Computed values

With DFT-HSE06, we obtain for Zr5TiMo12O47Se (P1) a computed least direct gap of 2.55 eV and a computed band gap with spin-orbit coupling of 2.47 eV. With r²SCANh, we obtain for K$_6$Ir$_2$O$_9$ (potassium iridium oxide) (Pmmn) a computed least direct gap of 1.54 eV, a density of 4.26 g/cm³ and an energy above competing phases of 13 meV/atom. With DFT-HSE06, we obtain for ordered SiTe$_{1.25}$Se$_{0.75}$ (I-4c2) a computed least direct gap of 2.19 eV. Calculations on intermetallic BaPt (Fm-3m) with DFT-HSE06 yield a computed least direct gap of 0.44 eV and a computed band gap with spin-orbit coupling of 0.35 eV. With DFT-r2SCAN, we obtain for V$_9$Te$_8$ (vanadium telluride) (P3m1) a computed least direct gap of 0.32 eV. With DFT-HSE06, we obtain for CsBiTe$_2$ (cesium bismuth telluride) (C2/c) a computed least direct gap of 2.01 eV and a computed band gap with spin-orbit coupling of 1.28 eV. Calculations on KNaSn$_2$O$_3$ (potassium sodium tin oxide) (P2$_1$3) with DFT-HSE06 yield a computed least direct gap of 1.46 eV and a computed band gap with spin-orbit coupling of 1.33 eV. With DFT-HSE06, we obtain for DyPaO4 (R-3m) (remark: 4f levels left out) a computed least direct gap of 4.96 eV. With DFT-HSE06, we obtain for NaLiAl3SbTe4 (P1) a computed least direct gap of 2.73 eV and a computed band gap with spin-orbit coupling of 2.53 eV. Calculations on ordered Ba$_{0.2}$Ca$_{0.8}$Te (P6$_3$/mmc) with DFT-HSE06 yield a computed least direct gap of 3.08 eV and a computed band gap with spin-orbit coupling of 1.87 eV. With r²SCAN+U, we obtain for Zn$_2$V$_3$O$_8$ (zinc vanadium oxide) (R-3m) a computed least direct gap of 1.25 eV. Calculations on Ba3Ca4H12Br2 (P-6) with DFT-HSE06 yield a computed least direct gap of 4.24 eV and a computed band gap with spin-orbit coupling of 4.09 eV. Calculations on I-WCu$_2$Se$_4$ with DFT-HSE06 yield a computed least direct gap of 2.17 eV and a computed band gap with spin-orbit coupling of 1.92 eV. With DFT-HSE06, we obtain for NaCsSiAs$_2$ (Fddd) a computed least direct gap of 2.08 eV and a computed band gap with spin-orbit coupling of 1.94 eV. Calculations on delafossite CuAlO2 (R-3m) with r²SCANh yield a computed least direct gap of 3.67 eV, a density of 5.17 g/cm³ and an energy above competing phases of -33 meV/atom. Experimentally, it has a density of 5.104 g/cm³ (rhombohedral, X-ray). With DFT-HSE06, we obtain for Li3CuO2 (P42/mcm) a computed least direct gap of 3.37 eV. With DFT-HSE06, we obtain for In$_2$Cu$_2$Se$_3$S (C2) a computed least direct gap of 0.88 eV and a computed band gap with spin-orbit coupling of 0.82 eV. Measurements on CuInS0.5Se1.5 (alloy, I-42d) find a band gap of 1.0 eV (film, spray pyrolysis). Measurements on CuInSe1.5S0.5 (alloy, I-42d) find a band gap of 1.1 eV (film, 295 K, optical transmission). Calculations on InMgAsTe (P3m1) with DFT-HSE06 yield a computed least direct gap of 0.95 eV and a computed band gap with spin-orbit coupling of 0.77 eV. Calculations on HgAg$_2$SiO$_4$ (Fmm2) with DFT-HSE06 yield a computed least direct gap of 1.51 eV. With DFT-HSE06, we obtain for MgGaIO6 (P42nm) a computed least direct gap of 3.05 eV and a computed band gap with spin-orbit coupling of 3.06 eV. With DFT-HSE06, we obtain for K2NiS2 (Immm) a computed least direct gap of 3.06 eV. Calculations on SrBa$_2$TeO$_6$ (R-3) with DFT-HSE06 yield a computed least direct gap of 5.55 eV. With DFT-HSE06, we obtain for ZnNa$_2$B$_2$O$_5$ (C2/c) a computed least direct gap of 5.54 eV. With DFT-HSE06, we obtain for perovskite NdCuO3 (Pnma) (remark: 4f levels left out) a computed least direct gap of 2.44 eV. With DFT-r2SCAN, we obtain for Al$_5$LiSb$_4$Te$_2$ (C2) a computed least direct gap of 1.65 eV and a computed band gap with spin-orbit coupling of 1.41 eV. Calculations on CdSiP2 (Pna21) with DFT-HSE06 yield a computed least direct gap of 2.42 eV and a computed band gap with spin-orbit coupling of 2.31 eV. Experimentally, CdSiP2 (chalcopyrite, I-42d) has a smallest direct gap of 2.65 eV (293 K, thermoreflectance) and a band gap of 2.2 eV (0 K). With HSE06+D3, we obtain for YBiO$_4$ (yttrium bismuth oxide) (Pbcm) a computed least direct gap of 2.61 eV, a computed band gap with spin-orbit coupling of 2.65 eV, a density of 7.94 g/cm³ and an energy above competing phases of -2 meV/atom. With DFT-HSE06, we obtain for In2ThN2 (P3m1) a computed least direct gap of 0.57 eV and a computed band gap with spin-orbit coupling of 0.36 eV. Calculations on Hf$_2$TiS$_6$ (hafnium titanium sulfide) (P-3m1) with DFT-HSE06 yield a computed least direct gap of 1.41 eV and a computed band gap with spin-orbit coupling of 1.30 eV. With DFT-HSE06, we obtain for Bi$_2$O$_2$S (Pnnm) a computed least direct gap of 2.04 eV. Calculations on Na$_2$KSbSe$_3$ (P2$_1$3) with DFT-HSE06 yield a computed least direct gap of 3.14 eV and a computed band gap with spin-orbit coupling of 2.95 eV. Calculations on LuGaS2 (R-3m) with HSE06+D3 yield a computed least direct gap of 2.78 eV, a computed band gap with spin-orbit coupling of 1.63 eV, a density of 5.61 g/cm³ and an energy above competing phases of 127 meV/atom.